{"compound": "ScMgH4", "space_group": "R-3m, No. 166", "method": "r²SCAN", "density [g/cm³]": 2.28, "energy above competing phases [meV/atom]": 50, "states at Fermi level [per eV per atom]": 0.22}
{"compound": "potassium iodate", "space_group": "P6_3, No. 173", "method": "r²SCAN", "volume [Å³ per atom]": 23.9, "observed": "KIO3 (P1): volume = 17.78 Å³/atom (diffraction)"}
{"compound": "NaY(PO4)F", "space_group": "C2/m, No. 12", "method": "r²SCAN", "volume [Å³ per atom]": 12.0}
{"compound": "Zn2BeI6", "space_group": "C222, No. 21", "method": "r²SCAN+rVV10", "density [g/cm³]": 4.77, "energy above competing phases [meV/atom]": 5, "cohesive energy [eV/atom]": 2.43}
{"compound": "RbSrHfF7", "space_group": "Cmcm, No. 63", "method": "r²SCAN", "volume [Å³ per atom]": 17.9}
{"compound": "Si2AsH", "space_group": "Pnma", "method": "r²SCAN+D4", "formation energy [eV per atom]": -0.03}
{"compound": "CaGe3Te4", "space_group": "R3m, No. 160", "method": "r²SCAN+rVV10", "density-of-states mass of the electrons [mₑ]": 0.48, "electron mass in the lightest direction [mₑ]": 0.15, "electron mass in the heaviest direction [mₑ]": 0.42, "electrons' distance to the next band at their edge [eV]": 0.00, "density-of-states mass of the holes [mₑ]": 2.82, "hole mass in the lightest direction [mₑ]": 0.44}
{"compound": "WMnP2", "space_group": "P-3m1, No. 164", "method": "r²SCAN", "magnetic moment [μB per atom]": 0.00}
{"compound": "ScZrTe4Br", "space_group": "Pmm2, No. 25", "method": "r²SCAN+rVV10", "formation energy [eV per atom]": -1.12}
{"compound": "scandium monoselenide", "space_group": "P6_3/mmc, No. 194", "method": "r²SCAN", "resistivity at 300 K of a square wire 8 nm wide in r2SCAN [μΩ cm]": 32.4}
{"compound": "LiCdBSe3", "space_group": "Cc, No. 9", "method": "r²SCAN+rVV10", "density [g/cm³]": 4.46, "cohesive energy [eV/atom]": 3.52}
{"compound": "MgPdAl", "space_group": "Pnma, No. 62", "system": "wavelength: 633, thickness: 10", "method": "PBE, for the best-conducting or the mean polarisation", "energy of the lowest plasmon for the best-conducting or the mean polarisation [eV]": 15.27}